Within PBEsol, the V$_\text{Ca}$ (q = 0) defect in CaCuAl (I4/mmm) (30-atom cell, from the pure elements) is found to have a defect formation energy of 2.67 eV.

Within mBEEF, Cl substituting for Se (site 1 of 3) in BaYBSe4 (P21/m) (1 in 16) (remark: doubtful: it includes the strain energy of another functional's geometry) is found to have a substitution energy of -0.38 eV.

The V$_\text{Ti}$ (q = 0) defect in TiTa$_{3}$ (P4/mmm) (32-atom cell) was studied in r2SCAN, where its density of states within about 0.4 eV of the Fermi level equals 1.286 states/eV per atom.

Within BEEF-vdW, Sr$_{8}$Cu$_{7}$Pd (P$\bar{6}$m2) (far pair) (remark: doubtful: it includes the strain energy of another functional's geometry) is found to have an interaction energy of the pair (negative for attraction) of 0.047 eV.

Within HSE06, the (100) surface of Ag4Zn3 (I4/mmm) (4.6 Å film) is found to have a calculated band gap of 0.00 eV.

Within r²SCAN+D3(BJ)-ATM, C substituting for O (site 3 of 3) in Ta2O5 (Pmmn) (5% C) is found to have a calculated widest gap near the Fermi level of 0.795 eV and a calculated gap between filled and empty levels of 0.795 eV. In the lab, undoped Ta2O5 (Amm2) shows a band gap of 4.0 eV (powder, diffuse reflectance).

Sc$_{3}$Zn$_{4}$Si$_{2}$(10$\bar{1}$0) surface (P$\bar{6}$2m) (22.2 Å film) was studied in HSE06 (remark: doubtful: it includes the strain energy of another functional's geometry), where its surface energy equals 1.57 J/m2.

Ti$_{3}$AlC (R$\bar{3}$m) was studied in r²SCAN+rVV10, where its density of states within about 0.4 eV of the Fermi level equals 0.649 states/eV per atom.

Within PBEsol, LuFe4Cu3O12 (Im-3) is found to have a density of states within about 0.4 eV of the Fermi level of 0.636 states/eV per atom, a spin polarisation near the Fermi level of -32.18 % and a largest spin moment on one atom of 1.302 μB.

The Hf$_\text{Y}$ defect (site 3 of 4) in Y$_{4}$CuSn$_{8}$ (Pmm2) (1 in 8) was studied in r²SCAN+D3(BJ) (remark: doubtful: it includes the strain energy of another functional's geometry), where its substitution energy equals 1.41 eV.

Within HISS, La$_{2}$Ni$_{2}$Ga (C2/c) is found to have a density of states within about 0.4 eV of the Fermi level of 0.495 states/eV per atom.

Within r2SCAN, the Ru$_\text{Co}$ defect in TaMnCoGa (F$\bar{4}$3m) (1 in 8) is found to have a substitution energy of -0.26 eV.

Within PBEsol+DMFT, a neutral F vacancy in Ba2Fe2OSe2F2 (I4/mmm) (36-atom cell) is found to have a largest lasting moment of a d shell in the paramagnet of 3.826 μB and a largest instantaneous moment of a d shell of 3.851 μB.

IrPTe(001) surface (Pbca) (12.2 Å film) was studied in PBEsol, where its electron affinity equals 4.45 eV.

Within r²SCAN+D3(BJ)-ATM, Ti$_{4}$InSbN$_{2}$(11$\bar{2}$0) surface (P$\bar{6}$m2) (7.9 Å film) (remark: doubtful: it includes the strain energy of another functional's geometry) is found to have a surface energy of 1.76 J/m2.

Within r²SCAN+rVV10, a neutral Si interstitial in Co3Al3Si (R-3m) (28-atom cell) is found to have a density of states within about 0.4 eV of the Fermi level of 0.373 states/eV per atom, a spin polarisation near the Fermi level of 6.86 % and a largest spin moment on one atom of 0.681 μB.

A two-dimensional crystal of TaMoS$_{2}$Te$_{2}$ (Pm) (2 layers) was studied in HSE03, where its calculated band gap equals 0.00 eV.

Within LDA, BaZnSe$_{2}$ (P4$_{2}$/m) (remark: doubtful: it includes the strain energy of another functional's geometry) is found to have an energy of formation of -1.27 eV/atom.

The (010) surface of Ba2Se3 (Cmc21) (17.6 Å film) was studied in HSE06 (remark: doubtful: it includes the strain energy of another functional's geometry), where its surface energy equals 0.29 J/m2.

Se substituting for P in Ba5Bi2P (P-1) (1 in 4) was studied in BEEF-vdW, where its density of states within about 0.4 eV of the Fermi level equals 0.647 states/eV per atom.

Within WC, Sn substituting for Ga in Sc4RuCu2Ga (R-3m) (1 in 4) is found to have a density of states within about 0.4 eV of the Fermi level of 0.624 states/eV per atom.

Within PBEsol, the V$_\text{O}$ (q = 0) defect (next to 6 Mg) in Mg$_{6}$CoNiO$_{8}$ (P4/mmm) (32-atom cell, from the pure elements) is found to have a defect formation energy of 6.35 eV.

Sc$_{2}$AsSe (P6$_{3}$/mmc) was studied in PBEsol, where its energy of formation equals -1.61 eV/atom.

Within HSE06, Co$_{3}$IrAl$_{2}$Ga$_{2}$ (Pmmm) (remark: doubtful) is found to have an energy of formation of -0.49 eV/atom.

The (100) surface of SrCaMgAsSb (Cmc21) (4.5 Å film) was studied in r2SCAN, where its ionization energy equals 3.51 eV.

Co$_{2}$NiCu$_{2}$(110) surface (I4mm) (6.9 Å film) was studied in r2SCAN, where its calculated band gap equals 0.00 eV.

Within HSE03, YbHg$_{2}$(10$\bar{1}$1) surface (P6/mmm) (10.6 Å film) (remark: doubtful: it includes the strain energy of another functional's geometry) is found to have a surface energy of 0.56 J/m2.

Within HSEsol, the (110) surface of V3PdCu (I4mm) (8.5 Å film) is found to have a density of states within about 0.2 eV of the Fermi level of 0.602 states/eV per atom.

Within r2SCAN, the V$_\text{Se}$ (q = 0) defect (next to 2 Sb and 1 Ti) in a sheet of TiSbSe$_{4}$ (36-atom cell) is found to have a density of states within about 0.4 eV of the Fermi level of 0.226 states/eV per atom.

Within PET-MAD-S 1.6 (machine-learned potential), ordered Cs$_{0.2}$Rb$_{0.8}$F (C2/m) is found to have a lowest optical phonon at the zone centre (negative if imaginary) of 47.27 cm⁻¹.

ZnO (R3m) was studied in r2SCAN, where its lattice constant a equals 3.226 Å and its lattice constant c equals 31.42 Å.

ordered W$_{0.25}$Mo$_{0.75}$S$_{1.5}$Te$_{0.5}$ (P$\bar{6}$m2) was studied in HSE06, where its calculated gap between filled and empty levels equals 0.062 eV.